DFT results

In the lab, unstrained WO3 (P4/nmm) shows a volume of 13.83 Å³/atom (diffraction). MS-PBEl gives WO3 [P4/nmm] (-1.2% biaxial strain in the (100) plane) a volume of 14.1 Å³/atom.

DFT-HSE06 predicts that Cs2NaGaF6 [Fm-3m] has a calculated Eg of 8.36 eV.

PET-OMat-S (machine-learned potential) gives Sc3ZrTi2Co6 intermetallic [Cmmm] a formation energy from the elements of -0.37 eV/atom.

HSE12s gives LaZn3 intermetallic [Pmmn] an electronic density of states near the Fermi level (within about 0.2 eV) of 0.622 states/eV per atom.

When ZnAl2Se4 (I-4) is measured, the band gap is 3.52 eV (at 13 K, by optical spectroscopy, on a single crystal). DFT-r2SCAN predicts that ZnAl2Se4 [P-42m] (+0.75% uniaxial strain along [110]) has a calculated Eg (direct) of 2.628 eV.

DFT-PBEsol gives RbInPH [P63mc] (remark: doubtful) a relative permittivity εr (electronic contribution, averaged over directions) of 6.713 and an isotropically averaged refractive index n(λ → ∞) of 2.591.

As measured, unstrained AlP (F-43m) has a zone-centre TO phonon of 54.3 meV. DFT-PBEsol gives B3 aluminum phosphide (shear strain of +1.5% between the [110] and [001] directions) (remark: without LO-TO splitting) a top zone-centre optical mode of 436 cm-1.

DFT-HSE06 predicts that Zn4SnTe5 (zinc tin telluride) [R-3m] has a calculated Eg of 0.00 eV.

DD-RSH-CAM+SOC predicts that Cs2AgRhCl6 (cesium silver rhodium chloride) [P-3m1] ((10-10) in-plane biaxial strain of +1%) has a calculated Eg (direct) of 5.284 eV.

Experiment gives YAg2 (I4/mmm) a formation enthalpy of -79.8 kJ/mol (high-temperature direct synthesis calorimetry). DFT-r2SCAN predicts that YAg2 intermetallic [I4/mmm] has a formation energy from the elements of -0.33 eV/atom.

DFT-HSE06 predicts that Be1 Mg4 Se2 Te3 [Imm2] (remark: without LO-TO splitting) has a top zone-centre optical mode of 457 cm-1.

PET-OMAD-S+D3(BJ) (machine-learned potential) gives half-Heusler TiIrAs [F-43m] ((001) plane strained biaxially by +1%, remaining dimensions unchanged) an E_strained − E_unstrained of 4.746 meV atom⁻¹ and a mean biaxial stress (tension positive) of 4.355 GPa.

DFT-HSE06 predicts that ScRhPd2 [P4/mmm] has a lowest zone-centre optic mode frequency (negative when imaginary) of 133.4 cm-1.

DFT-r2SCAN predicts that cubic perovskite barium metasilicate [Pm-3m] (remark: without LO-TO splitting) has a top zone-centre optical mode of 531 cm-1.

PBEsol+DMFT predicts that VPd2Al [Fm-3m] (remark: not the ground state) has a largest persistent d-electron local moment in the paramagnet of 2.392 μB and a maximum instantaneous local moment of a d shell of 2.838 μB.

DFT-PBEsol gives GaAlS3 (gallium aluminum sulfide) [R3c] an isotropically averaged refractive index n(λ → ∞) of 2.982.

PET-OMat-S (machine-learned potential) predicts that Ti3Mo2Pt [P4/mmm] (at 4 GPa) has a volume of 15.4 Å³/atom.

DFT-HSE06 predicts that ZnPtH6 (zinc platinum hydride) [R-3] has a formation energy from the elements of 0.06 eV/atom.

DFT-r2SCAN gives LaPtGa3 intermetallic [I4mm] (remark: without LO-TO splitting) a top zone-centre optical mode of 215 cm-1.

As measured, CuGaTe2 (chalcopyrite, I-42d) has a density of 5.99 g/cm³. DFT-HSE06 gives CuAu-ordered copper gallium telluride a crystal density of 5.842 g/cm3, a mean nearest-neighbour distance of 2.600 Å, a cell parameter a of 4.260 Å, a c-axis length of 6.084 Å and an average of the 4 shortest interatomic distances from the Te site of 2.618 Å.

PET-OMat-S (machine-learned potential) gives Mg3Hg5S6Se2 [P3m1] (remark: without LO-TO splitting) a top zone-centre optical mode of 362 cm-1.

DFT-HSE06 gives ScZnGaIn [Pmmm] a calculated Eg of 0.00 eV.

GFN1-xTB (tight binding) gives Al5As4Sb [I-4m2] (-0.5% uniaxial strain along [001]) an E_strained − E_unstrained of 0.080 meV atom⁻¹ and an axial stress under uniaxial loading (tensile positive) of -0.225 GPa.

DFT (LDA) predicts that MgCdSe2 (magnesium cadmium selenide) [I-42d] has a formation energy from the elements of -0.89 eV/atom.